First-principles data

compound, symmetry, system, measured, functional, result
Ga2SeS, Cm, "neutral Se vacancy (site 3 of 3), 36-atom cell", -, r2SCAN+D3(BJ), computed widest gap near the Fermi level 1.020 eV; computed gap between filled and empty levels 1.020 eV
SnSi5N8, Pm, "neutral N vacancy (site 4 of 8), 28-atom cell", -, HSE, computed widest gap near the Fermi level 1.623 eV; computed gap between filled and empty levels 0.746 eV; net spin moment of the cell 1 μB; largest spin moment on one atom 0.209 μB
ZnTe, Pmmn, "point defect In_Zn (site 1 of 2), 1 in every 12 substituted", undoped ZnTe (F-43m): band gap = 2.39 eV (2 K), HSE, computed widest gap near the Fermi level 1.319 eV; computed gap between filled and empty levels 0.000 eV
PtS, P42/m, -, "PtS (tetragonal, B17, P42/mmc): band gap = 0.64 eV (polycrystal, thermal gap, p-type)", HISS, computed widest gap near the Fermi level 1.968 eV; computed gap between filled and empty levels 1.968 eV